ZnMnN in R3m by DFT-r2SCAN => N(EF) 0.37 per eV per atom
double perovskite OsCrSr2O6 in R-3 by DFT-r2SCAN => Curie temp. 546 K, T_MFA 773 K, asymptotic Curie temperature -857 K, energy width of the spin-wave spectrum 162 meV; vs experiment: Curie temperature 725 K (roughly, by SQUID magnetometry, on a polycrystal)
Ir2MgSi in Fm-3m by DFT-r2SCAN => Ir 5d partial density of states at the Fermi level per eV per Ir atom 0.31, Si 3p partial density of states at the Fermi level per eV per Si atom 0.11
N2TeSe2 in C2/m by r2SCAN+rVV10 => Pugh's ductility index (B/G) 1.80, vl 2.48 km/s, transverse elastic wave velocity vt 1.40 km/s, mean acoustic wave velocity 1.56 km/s, ΘD 157 K, amorphous limit of the lattice thermal conductivity 0.34 W/(m K)
Ca2Ir2Si2C in C2/m by DFT-r2SCAN => bulk elastic modulus 112 GPa
CuNiNb6 in I4/mmm by DFT-r2SCAN => Cu NQCC (absolute value) 7.24 MHz, position of the highest-frequency peak in the copper NQR spectrum 3.62 MHz
SrCaBiAmO6 in P-1 by DFT-r2SCAN => ⟨V_Bader⟩(Sr) 16.6 Å3, ⟨V_Bader⟩(Ca) 12.8 Å3, ⟨V_Bader⟩(Bi) 17.0 Å3, ⟨V_Bader⟩(Am) 14.7 Å3, ⟨V_Bader⟩(O) 15.0 Å3
GaCu2LaSr2O7 in Ima2 by DFT-r2SCAN => elastic modulus c44 62.1 GPa, elastic modulus c55 51.2 GPa, elastic modulus c66 56.4 GPa